First-principles data

We ran r²SCAN on Co2PrB2 in I4/mmm, no. 139 and found that its ΔH_f is -0.44 eV/atom.
When Cs3SiF7 in P4/mbm, no. 127 is calculated with HSE06, the calculated bandgap is 7.89 eV.
When the (110) surface of zinc-blende GaN in F-43m is calculated with r²SCAN, the γ_surf is 2.02 J m-2.
Measurements on InAsO4(H2O) (triclinic) find a density of 4.598 g/cm³ (calculated from X-ray cell). We ran r²SCAN on InAsO4·H2O in P-1, no. 2 and found that its density is 4.56 g/cc, its E_hull (compound itself excluded from the hull) is 2 meV/atom and its cohesive energy (E_coh) is 4.08 eV/atom.
When BeZnTe2 in I-42d, no. 122 is calculated with derived from G0W0@HSE06, the one-shot GW bandgap correction ΔE_g on top of HSE06 is 0.53 eV.
When W2O5 in Cmmm is calculated with r²SCAN, the calculated bandgap is 0.00 eV.
We ran r²SCAN on dicobalt silicide (Co2Si) in Pnma, no. 62 and found that its magnetisation μ_0M is 0.57 T, its absolute value of the spin polarization at E_F is 29 % and its FM stabilisation energy against the most favourable competing order is 16 meV per magnetic atom.
When Sn2Co3Ti2 in R3m, no. 160 is calculated with r²SCAN, the density is 7.98 g/cc, the E_hull (compound itself excluded from the hull) is 23 meV/atom, the cohesive energy (E_coh) is 4.64 eV/atom and the DOS at the Fermi level is 0.67 per eV per atom.
As measured, Te2SeO7 (Pmn21) has a density of 4.82 g/cm³ (directly measured density, not X-ray). We ran r²SCAN on Te2SeO7 in Pmn2_1, no. 31 and found that its density is 4.73 g/cc, its E_hull (compound itself excluded from the hull) is 23 meV/atom and its cohesive energy (E_coh) is 3.58 eV/atom.
When NaCaBN2 in I-4m2 is calculated with AFQMC on the volume (with the RPA's size correction), the bulk modulus from auxiliary-field quantum Monte Carlo is 58.3 GPa, the equilibrium volume V_0 from auxiliary-field QMC is 17.77 A^3/atom and the ΔV/V (AFQMC − DFT) is 0.7 %.
We ran r²SCAN on Co6Mn5Ge in Immm, no. 71 and found that its net spin moment is 1.75 Bohr magnetons per atom.
Measurements on NdAlGe (I41md) find a saturation moment per atom of 0.9367 μB (tetragonal LaPtSi type, 1.8 K, high-field magnetisation). When NdAlGe in I41md is calculated with r²SCAN (remark: 4f moments left out), the net spin moment is 0.00 Bohr magnetons per atom.
We ran diffusion Monte Carlo on cohesion (with LDA's fixed nodes, against r2SCAN) on Ca10Si3O12(SO4)3F2 in P-6 and found that its diffusion Monte Carlo correction to the cohesive energy is -0.10 eV/atom.
We ran r2SCAN+U on the (110) surface of MnO2 in I4/m and found that its ionisation energy is 7.64 eV.
We ran r2SCAN+rVV10 on GaTeCl in Pnnm and found that its bulk elastic modulus is 22 GPa.
When Ca3Al2Ge2 in Immm is calculated with r²SCAN, the net spin moment is 0.00 Bohr magnetons per atom.
We ran r²SCAN on cubic NbCaO3 and found that its average volume per atom is 12.8 A^3/atom.
We ran r²SCAN on Al4RhLi3 in I4/mmm, no. 139 and found that its ΔH_f is -0.43 eV/atom.
We ran r2SCAN+rVV10 on SiAs4Te8 in F-43m, no. 216 and found that its bulk elastic modulus is 32 GPa.
We ran r²SCAN on a (001)-oriented pyroxene-type GaBiO3 surface and found that its γ_surf is 0.66 J m-2.
We ran r²SCAN on La2B2C3 in C2/m, no. 12 (NM calculation) and found that its average volume per atom is 16.3 A^3/atom.
We ran r²SCAN on LaCa6Na in Fm-3m, no. 225 (NM calculation) and found that its density is 1.99 g/cc, its cohesive energy (E_coh) is 2.10 eV/atom and its DOS at the Fermi level is 1.872 per eV per atom.
We ran r²SCAN on the (121) surface plane of trinickel boride (Ni3B) in Pnma, no. 62 (NM calculation) and found that its vacuum work function is 5.07 eV.
We ran r²SCAN on Al4CoGd in Pmma, no. 51 and found that its largest local moment is 7.11 μ_B, its magnetisation μ_0M is 0.00 T, its absolute value of the spin polarization at E_F is 0.00 % and its FM stabilisation energy against the most favourable competing order is -10 meV per magnetic atom.